First-principles data

crystal & space group & system & theory & remark & result & experiment \\
\hline
C2H8ClNOSn & P-1 & - & r2SCAN+D3(BJ) & - & volume 11.4 Å³/atom & - \\
4H-Ge & P63/mmc & +3% shear strain between [0001] and [11-20] & DFT (r2SCAN) & - & energy relative to the unstrained cell 3.027 meV/atom; shear stress 1.402 GPa & - \\
CaPt3Si2 & P6/mmm & on the lattice of CaNi3Si2 & hybrid DFT (HSE06) & - & theoretical band gap 0.00 eV & - \\
LiNaBi2S4 & P2/m & - & DFT (PBEsol) & - & energy of formation -0.77 eV/atom & - \\
stannite copper cadmium germanium selenide & I-42m & - & DFT (PBEsol) & - & energy of formation -0.30 eV/atom & - \\
AlGa4Sb3As2 & R3m & - & DFT (r2SCAN) & - & density 5.130 g/cm³; mean distance to the nearest neighbour 2.539 Å; lattice constant a 4.222 Å; lattice constant c 51.64 Å; mean distance from the Ga site to its 4 nearest neighbours 2.587 Å & - \\
K2Li2HfTe4 & C2/m & - & HISS & - & theoretical smallest direct gap 1.380 eV; shear modulus (Hill average) 15.43 GPa; Young's modulus (Hill average) 38.62 GPa; Poisson's ratio (Hill average) 0.252; longitudinal speed of sound in a polycrystal 3.117 km/s; transverse speed of sound in a polycrystal 1.796 km/s & - \\
tetragonal Sr3AsClBr2 & P4/mmm & - & DFT (r2SCAN) & - & lattice constant a 6.170 Å; lattice constant c 6.276 Å; density 3.705 g/cm³; mean distance to the nearest neighbour 3.085 Å & - \\
tetragonal Ag9Cu & P4/m & - & AM05 & - & density of states within about 0.2 eV of the Fermi level 0.264 states/eV per atom & - \\
InSbSnTe4 & - & two-dimensional crystal & HSE06@PBE & doubtful & ionization energy 4.75 eV & - \\
C17H22B10 & P-1 & at 0.5 GPa & rVV10 & without LO-TO splitting & top optical phonon 3148 cm-1 & - \\
Pd4Ni & I4/mmm & - & DFT (r2SCAN) & - & density of states within about 0.2 eV of the Fermi level 0.996 states/eV per atom; spin polarisation near the Fermi level -53.74 %; largest spin moment on one atom 1.097 μB & - \\
tetragonal SmFe2C2 & I4/mmm & - & optB86b-vdW+U+SOC & - & theoretical band gap 0.00 eV & - \\
orthorhombic Fe5Cd & Cmmm & - & hybrid DFT (HSE06) & - & energy of formation 0.13 eV/atom & - \\
pyrochlore Lu2V2O7 & Fd-3m & at 4 GPa & DFT (r2SCAN) & - & density of states within about 0.4 eV of the Fermi level 0.226 states/eV per atom; spin polarisation near the Fermi level 99.97 %; largest spin moment on one atom 1.007 μB & Lu2V2O7 (Fd-3m) at ambient pressure: ordered moment 0.97 μB (powder, for V, 5 K, SQUID saturation moment per V) \\
rhombohedral AsS2 & R-3m & - & rVV10 & - & energy of formation -0.06 eV/atom & - \\
SrYAuS3 & P21/m & - & evGW0@r2SCAN & - & theoretical band gap 1.10 eV & - \\
tetragonal MgNi5Sn & P4/mmm & on the lattice of MgPd5Sn & DFT (r2SCAN) & - & bulk modulus 33 GPa & - \\
KHg4Bi3 & P4/mmm & - & TM & - & density of states within about 0.2 eV of the Fermi level 0.382 states/eV per atom & - \\
cubic HfMnIrGe & F-43m & - & HISS & - & bulk modulus 229 GPa & - \\
orthorhombic SbSeI (antimony selenoiodide) & Pnma & +1.5% biaxial strain in the (001) plane & rev-vdW-DF2 & - & energy relative to the unstrained cell 1.532 meV/atom; mean in-plane stress, positive in tension 0.517 GPa & - \\
trigonal ordered In0.5Ga0.5P & P3m1 & - & BEEF-vdW & - & lowest optical phonon at the zone centre (negative if imaginary) 66.24 cm⁻¹ & - \\
rhombohedral NaBe2Zn2P3 & R3m & R3m order with 67% unlike pairs & DFT (LDA) & doubtful: it includes the strain energy of another functional's geometry & energy of formation -0.25 eV/atom & - \\
orthorhombic Co2C (dicobalt carbide) & Pnnm & -2.25% uniaxial strain along [100] & DFT (LDA) & doubtful: the average over energy may be far from the value at the Fermi level itself, and can even change the other way & density of states within about 0.2 eV of the Fermi level 0.889 states/eV per atom & - \\